Calculated properties

[RPBE] cubic ScNi [Pm3̄m]: V/N = 16.4 Å^3/atom [expt.: volume 15.94 Å³/atom (diffraction)]